First-principles data

- Cu3Au-type Pt3V, (111) surface, 6.8 Å film: LDA net spin moment 0.21 μB/atom
- PbGe7 [P3m1]: PBEsol (remark: doubtful) DOS within ~0.4 eV of E_F 0.123 states/eV per atom
- Bi3SbSeTe5 [P1], neutral Bi vacancy (VBi) (site 2 of 3), 30-atom cell, from the pure elements: PET-MAD-S 1.6+D3(BJ) (machine-learned potential) defect formation energy 2.02 eV
- 3C-silver, (001) surface, 6.2 Å film: r2SCAN DOS within ~0.2 eV of E_F 0.345 states/eV per atom
- MnC2O6 [P21/c], isolated sheet, 1 layer: PET-OMat-S+D3(BJ) (machine-learned potential) cleavage energy 0.10 J m-2
- tantalum diselenide [P63/mmc], isolated sheet, 4 layers: optB88-vdW WF 5.66 eV; vs observed: TaSe2 (P63/mmc): work function 5.5 eV (film, 4 layers, in-situ ultraviolet photoemission)
- BaSr3Zr2Sn2O12 [I4mm]: r2SCAN (remark: doubtful: the cell and its end members may not have kept one structure) excess enthalpy over a mechanical mixture of P4/mmm Ba2ZrSnO6 and P4/mmm Sr2ZrSnO6 0.751 meV/atom
- hcp indium, (0001) surface, 7.9 Å film: LDA (remark: doubtful: it includes the strain energy of another functional's geometry) surface formation energy 0.48 J m-2; vs observed: In (I4/mmm): mean surface energy 0.674 J/m² (high temperature, near melting point)
- ordered Bi2Se1.5Te1.5 [Cm], Bi-site Si (SiBi) (site 3 of 4), 1 in 12: rVV10 lattice parameter a 7.479 Å, cell length b 4.317 Å, lattice parameter c 20.23 Å, mean dopant-site bond length (CN = 6) 2.986 Å, relative variation of the volume per atom -1.601 %
- CdTeMoO6 [P-421m]: HSE06@PBE computed electronic band gap 4.64 eV; vs observed: band gap 3.59 eV (tetragonal)
- SnBeAs2 [R3m], (11-20) surface, 8.0 Å film: LDA computed E_g^dir 0.447 eV
- fluorite-type Al2Cu [Fm-3m], (110) surface, 6.1 Å film: PBEsol+D3(BJ) WF 4.45 eV
- GaIn2Sb3 [P3m1]: AM05 (remark: without LO-TO splitting) highest phonon wavenumber at q = 0 (without LO–TO splitting) 208 cm-1
- SnPb5Se6 [P2/m], Pb-site In (InPb) (site 3 of 3), 1 in 10: PBE lattice parameter a 7.552 Å, cell length b 4.355 Å, lattice parameter c 10.70 Å, mean dopant-site bond length (CN = 6) 3.032 Å, relative variation of the volume per atom -1.242 %
- manganese disulfide [Pa-3], (001) surface, 10.9 Å film: r2SCAN DOS within ~0.2 eV of E_F 0.202 states/eV per atom, spin polarisation in the vicinity of the Fermi level -88.84 %, maximum site-projected spin moment 3.218 Bohr magnetons
- MnCdTe2 [P3m1]: PBEsol (remark: not the ground state) net spin moment 1.25 μB/atom